compound, space group, case, functional, remark, result, experiment
MnGa2Se4, I-4, "-3.6% biaxial strain in the (001) plane, other dimensions held", r2SCAN, -, "largest spin moment on one atom 4.363 μB; energy relative to the unstrained cell 18.26 meV/atom; mean in-plane stress, positive in tension -3.510 GPa", "unstrained MnGa2Se4 (I-4): ordered moment = 4.8 μB (for Mn, neutron powder diffraction at 4.2 and 3 K)"
monoclinic BiScS3, "P2_1/m, no. 11", -, PBEsol, doubtful, mean electron mass 1.21 m_e, -
tetragonal Zr2AgCu, "P4/mmm, no. 123", -, SOGGA, without LO-TO splitting, top optical phonon 197 cm-1, -
rhombohedral Sr2LaAl9, "R-3m, no. 166", -, LDA, -, volume 20.7 Å³/atom, -